9R lithium (space group No. 166), +3.38% shear strain between [11-20] and [0001]; AM05; density of states within about 0.2 eV of the Fermi level: 0.502 states/eV per atom; mean Fermi velocity: 7.712 10⁵ m/s
Al2Sr (space group No. 227), on the lattice of SrRh2; LDA; density of states within about 0.2 eV of the Fermi level: 0.458 states/eV per atom
AuIn2 (space group Fm-3m); LDA; density of states within about 0.2 eV of the Fermi level: 0.333 states/eV per atom; mean Fermi velocity: 11.68 10⁵ m/s
dibarium nitride (space group No. 166), +2% biaxial strain in the (0001) plane; rVV10; density of states within about 0.2 eV of the Fermi level: 0.633 states/eV per atom; mean Fermi velocity: 2.768 10⁵ m/s
Heusler TiCu2In (space group Fm-3m); r²SCAN; density of states within about 0.2 eV of the Fermi level: 0.450 states/eV per atom; mean Fermi velocity: 4.818 10⁵ m/s
L12 Al3Lu; LDA; density of states within about 0.2 eV of the Fermi level: 0.306 states/eV per atom; mean Fermi velocity: 7.720 10⁵ m/s
NbSe (space group Pm-3m); r²SCAN; density of states within about 0.2 eV of the Fermi level: 0.585 states/eV per atom
Mo2IrCu (space group Pmm2); WC; density of states within about 0.2 eV of the Fermi level: 0.698 states/eV per atom; mean Fermi velocity: 3.904 10⁵ m/s
L12 MgAg3 (space group No. 221); BLYP (remark: doubtful); density of states within about 0.2 eV of the Fermi level: 0.295 states/eV per atom
NiSc (space group No. 221), at 4 GPa; LDA (VWN); density of states within about 0.2 eV of the Fermi level: 0.627 states/eV per atom; mean Fermi velocity: 6.240 10⁵ m/s
WC-type niobium nitride (space group No. 187), at 3 GPa; GGA-PBEsol; density of states within about 0.2 eV of the Fermi level: 0.119 states/eV per atom; Drude plasma energy (mean over directions): 1.692 eV; Drude plasma energy (in the basal plane): 1.806 eV; resistivity times mean free path, ρλ (mean over directions): 55.39 10⁻¹⁶ Ω m²; resistivity times mean free path, ρλ (in the basal plane): 49.59 10⁻¹⁶ Ω m²; resistivity times mean free path, ρλ (along c): 72.30 10⁻¹⁶ Ω m² [experimental value: NbN (Fm-3m): plasma energy 10.6 eV (film, ellipsometry), plasma energy 9.15 eV (film, Drude-Lorentz fit to a published dielectric function)]
NiYBC (space group No. 129); GGA-PBE; density of states within about 0.2 eV of the Fermi level: 0.190 states/eV per atom
ZrTiNb2N4 (space group I-4m2); SCAN; density of states within about 0.2 eV of the Fermi level: 0.453 states/eV per atom
AlB2-type niobium diboride; GGA-PBE; density of states within about 0.2 eV of the Fermi level: 0.344 states/eV per atom; mean Fermi velocity: 8.133 10⁵ m/s
LaRu2 (space group P6/mmm); r²SCAN; density of states within about 0.2 eV of the Fermi level: 0.999 states/eV per atom; mean Fermi velocity: 3.470 10⁵ m/s; Drude plasma energy (mean over directions): 4.236 eV; Drude plasma energy (in the basal plane): 4.860 eV; Drude plasma energy (along c): 2.566 eV; resistivity times mean free path, ρλ (mean over directions): 12.91 10⁻¹⁶ Ω m²
MoRuCSi (space group No. 156); GGA-PBE; density of states within about 0.2 eV of the Fermi level: 0.978 states/eV per atom; mean Fermi velocity: 2.253 10⁵ m/s
NbW3 (space group No. 221); LDA; density of states within about 0.2 eV of the Fermi level: 1.387 states/eV per atom; mean Fermi velocity: 3.654 10⁵ m/s
Au2InSb (space group No. 187); optB88-vdW; density of states within about 0.2 eV of the Fermi level: 0.381 states/eV per atom; mean Fermi velocity: 8.953 10⁵ m/s
hexagonal nickel(II) sulfide, at 10 GPa; GGA-PBEsol; density of states within about 0.2 eV of the Fermi level: 0.574 states/eV per atom; mean Fermi velocity: 3.770 10⁵ m/s; Drude plasma energy (mean over directions): 4.734 eV; Drude plasma energy (in the basal plane): 4.096 eV; Drude plasma energy (along c): 5.801 eV; resistivity times mean free path, ρλ (mean over directions): 10.52 10⁻¹⁶ Ω m²
YHg (space group Pm-3m); LDA; density of states within about 0.2 eV of the Fermi level: 1.211 states/eV per atom; mean Fermi velocity: 3.139 10⁵ m/s
bct indium, -2.4% uniaxial strain along [100]; PBE+D3; density of states within about 0.2 eV of the Fermi level: 0.447 states/eV per atom; mean Fermi velocity: 14.59 10⁵ m/s; Drude plasma energy (mean over directions): 10.45 eV; resistivity times mean free path, ρλ (mean over directions): 7.260 10⁻¹⁶ Ω m² [experimental value: unstrained In (I4/mmm): plasma energy 10.9 eV (unrestricted Drude plus two-Lorentz fit)]
AuHf2 (space group No. 139), +2.4% biaxial strain in the (001) plane; LDA; density of states within about 0.2 eV of the Fermi level: 0.425 states/eV per atom; mean Fermi velocity: 4.273 10⁵ m/s
rock-salt HfC (space group Fm-3m), +2% biaxial strain in the (001) plane, other dimensions held; GGA-PBEsol; density of states within about 0.2 eV of the Fermi level: 0.146 states/eV per atom; Drude plasma energy (mean over directions): 3.480 eV; Drude plasma energy (in the basal plane): 3.500 eV; Drude plasma energy (along c): 3.441 eV; resistivity times mean free path, ρλ (mean over directions): 28.26 10⁻¹⁶ Ω m²; resistivity times mean free path, ρλ (in the basal plane): 27.96 10⁻¹⁶ Ω m²
C15 W2Zr; r²SCAN; density of states within about 0.2 eV of the Fermi level: 0.400 states/eV per atom